DFT results

compound	symmetry	system	functional	result	experiment
copper(II) sulfide (CuS)	F-43m	-	r²SCAN	smallest principal value of ħω_p 5.86 eV; solar-weighted absorptance of a planar surface 24 %; visible light transmittance of a film 200 nm thick 1 %	-
Sc₆TlPbC₂	Fm-3m	-	r²SCAN	mass per unit volume 6.23 g/cm³; E_hull (compound itself excluded from the hull) -13 meV/atom; density of states at the Fermi energy 0.40 per eV per atom	-
double perovskite Ba2ScNbO6	Fm-3m	-	G0W0@r2SCAN	G0W0-corrected r2SCAN minimum direct band gap 4.61 eV; direct QP gap minus fundamental QP gap (G_0W_0 from r2SCAN) 0.00 eV	-
CsNaBe₂Cl₆	P1	-	r2SCAN+rVV10	mass per unit volume 2.50 g/cm³; E_hull (compound itself excluded from the hull) 24 meV/atom; cohesive energy per atom 3.70 eV atom⁻¹	-
cubic Laves phase LuAl2	Fd-3m	-	r²SCAN	formation enthalpy -0.54 eV atom⁻¹	-
TlBCl4	I41/a	-	r²SCAN	mean atomic volume 26.5 A^3/atom	-
Chevrel phase HoMo₆Se₈	-	-	r2SCAN+rVV10	mean atomic volume 20.1 A^3/atom	-
Nd₃B₂N₄	Immm	-	PBEsol, quasi-harmonic to first order	DFT-PBEsol average linear TEC in the range 300–1000 K 9.0 ppm/°C; direction-averaged linear CTE at room temperature from PBEsol 7.8 ppm/°C; PBEsol Grüneisen parameter γ at room temperature 1.58; α_V B_T (300 K, PBEsol) 3.56 MPa/K	-
selenium diiodide (SeI₂)	P4/mmm	-	r2SCAN+rVV10	formation enthalpy 0.17 eV atom⁻¹	-
Ba₃Pd₂Bi₂S	P6₃/mmc	-	GGA-PBEsol	mean atomic volume 31.0 A^3/atom	-
beta-Na₂ThF₆	-	-	r²SCAN	static dielectric constant κ 14.3	-
Ca3Ge3Te2S4	P-3m1	-	an independent-particle absorption spectrum (r2SCAN, shifted to HSE06's gap)	independent-particle electronic dielectric constant 15.67; zero-frequency birefringence at the independent-particle level 0.233; long-wavelength refractive index (IPA) 3.96; difference in optical absorption threshold between polarizations 0.55 eV; computed absorption onset relative to the band gap 0.04 eV	-
PdAsP	Cc	-	HSE06	computed bandgap 1.02 eV	PdAsP (phase not stated): band gap = 0.45 eV
CsRh2As2	I4/mmm	-	r²SCAN	formation enthalpy -0.73 eV atom⁻¹	-
CaAgP	P6₃/mmc	-	r2SCAN+rVV10	computed direct gap E_g^dir 0.61 eV	-
zinc orthotellurate (Zn₃TeO₆)	R3	-	r²SCAN	mean atomic volume 10.7 A^3/atom	Zn3TeO6 (C2/c): volume = 11.32 Å³/atom (293 K, diffraction)
H₂AsIO₄	P2/c	-	r2SCAN+D4	formation enthalpy -0.92 eV atom⁻¹	-
sodium iodide (NaI)	P6₃/mmc	-	r2SCAN+rVV10	mean atomic volume 32.8 A^3/atom	NaI (Fm-3m): volume = 33.90 Å³/atom (diffraction)
LaFeBeB	Pc	-	r2SCAN+rVV10	magnetic moment 0.00 μ_B/atom	-
Sb₃O₃(BO₃)	P6₃/m	-	r2SCAN, of the electrons alone, at long wavelengths	refraction index 1.775; linear birefringence 0.225	-
Li₁₁Ta₃O₉F₄	Cm	-	HSE06	computed bandgap 2.82 eV	-
SrPtP₂	P2/m	-	PET-OMAD, Reuss's bound at 300 K (on a structure that the potential relaxed and DFT didn't)	K_R (300 K, MLIP) 63 GPa	-
Mg₃TiCO₃	P4/mmm	-	HSE06	formation enthalpy -2.21 eV atom⁻¹	-
silver niobate (AgNbO₃)	R-3	-	r²SCAN	computed bandgap 2.71 eV	AgNbO3 (perovskite): band gap = 2.8 eV
Li₂Ru₄RhIr	P3m1	-	r²SCAN	mass per unit volume 10.92 g/cm³; E_hull (compound itself excluded from the hull) 100 meV/atom; cohesive energy per atom 5.14 eV atom⁻¹; density of states at the Fermi energy 0.75 per eV per atom	-
Li2AuI3	C222	-	r2SCAN+rVV10	mass per unit volume 5.01 g/cm³; cohesive energy per atom 2.80 eV atom⁻¹	-
MgAl₂Ge₂	P-3m1	-	GGA-PBEsol	bulk resistivity at room temperature 64.4 uOhm cm	-
Ti₃B₂C₂	R-3m	-	phonons alone in r2SCAN, at 300 K	r2SCAN electron mean free path at room temperature 26.9 nm	-
K₂NbOBr₄	P4mm	-	r2SCAN+rVV10	mean atomic volume 28.9 A^3/atom	-
K₂Na₂BeP₂	R-3m	-	r2SCAN+rVV10	mean atomic volume 27.3 A^3/atom	-
tungsten difluoride dioxide (WO₂F₂)	Fmm2	-	HSE06	computed direct gap E_g^dir 5.55 eV	-
AuGaO₃	Pmma	gap: HSE06, wavelength: 589, thickness: 500	an independent-particle absorption spectrum with spin-orbit coupling (PBE, with HSE06's shift)	computed optical absorption edge minus bandgap (with SOC) 0.22 eV; polarization anisotropy of the absorption onset with spin-orbit coupling 0.02 eV; α at 589 nm with spin–orbit interaction 0.00 per μm; maximum theoretical photovoltaic efficiency of a 500 nm thick absorber layer including spin-orbit coupling 4.8 %; SOC-included refractive index at a wavelength of 589 nm 2.44; optical birefringence at λ = 589 nm with spin-orbit interaction 0.601	-